Sn₃Al₃Sr₂BaH₃ (R3) by PBEsol => calculated VBM–CBM gap 0.66 eV
CdZn3SeTe3 (Pmm2), on the lattice of MgZn3SeTe3 by r²SCAN => calculated direct gap Eg,dir 1.512 eV
CuPd₂Zn (Fm-3m), (110) biaxial strain, ε = +0.8% by r2SCAN+SOC => calculated VBM–CBM gap 0.00 eV
Sn₂ZrCaO₇ (C2) by r²SCAN => D_calc 4.743 g/cm3, average distance from each atom to its closest neighbor 1.992 Å, a-axis lattice constant 6.783 Å, unit-cell edge length b 9.363 Å, c-axis lattice parameter 5.380 Å, conventional unit-cell parameter β 99.90 degrees
InPt₂CdBa (F222) by HSE06 => formation energy from the elements -0.70 eV/atom
RbKAuAs (Amm2) by MACE-MPA-0 (machine-learned potential) => mean atomic volume 32.3 Å³/atom
SnCdCu₂Se₂S₂ (Fmm2) by PBEsol => aggregate shear-wave velocity VS 2.070 km s⁻¹, θD^el 246.2 K
SnZnIn₂N₄ (Pm) by PBEsol => average of the 4 shortest interatomic distances from the In site 2.143 Å
SnGe5 (P63mc) by r²SCAN (remark: without LO-TO splitting) => ω_max(Γ) 280 cm⁻¹
CuSrSeF (P4/nmm), -1% strain applied along the [110] axis by HSE06 => mean strain normal to the load axis 0.364 %
Mg₃Si₂ (P4/mbm) by r2SCAN+SOC => formation energy from the elements -0.05 eV/atom
NbW₂Ta (F-43m) by LDA => mean atomic volume 16.1 Å³/atom
Sn₂InAg (P4/mmm), sheared by +4.5% between the [100] and [001] axes by HSE06 (remark: without LO-TO splitting) => ω_max(Γ) 106 cm⁻¹
Mo₂Ta₂Nb₃ (R-3m), in the unit cell of Nb₃W₂Mo₂ by HSE06 => DOS near EF (about ±0.2 eV) 0.762 states/eV per atom
FeS (P63/mmc) by BLYP => lowest zone-center optical phonon frequency (negative if imaginary) -62.06 cm⁻¹
RuOsBaO₆ (P312) by PBEsol (remark: doubtful) => calculated VBM–CBM gap 0.00 eV
AlPTe3Se (P1) by r2SCAN+rVV10 => electron effective mass 0.44 m_e
Sn₄CuPd₂ (R-3m), sheared by +1.8% between the [0001] and [1-100] axes by AM05 => DOS near EF (about ±0.2 eV) 0.373 states/eV per atom
tetragonal KN3 (I4/mcm) by PBEsol (remark: without LO-TO splitting) => ω_max(Γ) 2099 cm⁻¹ [expt.: highest zone-centre phonon 2002 cm⁻¹ (infrared)]
Te4As3PI4 (P3m1) by HLE17 => calculated direct gap Eg,dir 1.235 eV
Fe7Ga (I4/mmm), +3% biaxial strain in the (110) plane, other dimensions held by PBEsol => calculated VBM–CBM gap 0.00 eV
Cd₄MgO₅ (I4/m) by HSE06 => calculated VBM–CBM gap 1.34 eV
CuLa₂LiO₂Se₂ (P-4m2) by rMS-RPBEl => electron effective mass 0.41 m_e
OsCeNaH₆ (F-43m), pressure: 8 GPa by PBEsol+SOC => magnetic moment per atom 0.11 μB per atom
BeInAlSe4 (I-4) by HSE06 => calculated VBM–CBM gap 2.63 eV
MnCu₄Se₄ (I-42m), pressure: 16 GPa by HSE06 => DOS near EF (about ±0.2 eV) 0.291 states/eV per atom, DOS spin polarization near EF 43.92 %, maximum atom-resolved spin moment 3.997 Bohr magnetons
PbCdCu₂STe₃ (Cm), in the unit cell of Cu₂CdGeSTe₃ by r²SCAN => DOS near EF (about ±0.2 eV) 0.122 states/eV per atom
SnGaAgSc (Pmmm) by r²SCAN => mean atomic volume 19.5 Å³/atom
HfScP₂ (I4₁/amd) by LDA => DOS near EF (about ±0.2 eV) 0.344 states/eV per atom
Sn₂GeSi (Pmm2), pressure: 0.5 GPa by LDA => DOS near EF (about ±0.2 eV) 0.059 states/eV per atom
MoPb₃O₆ (R-3) by MS1 (remark: doubtful: it includes the strain energy of another functional's geometry) => formation energy from the elements -1.43 eV/atom
Ga₅In₃P₂As₆ (R3m), pressure: 2 GPa by PBEsol => lowest zone-center optical phonon frequency (negative if imaginary) 25.16 cm⁻¹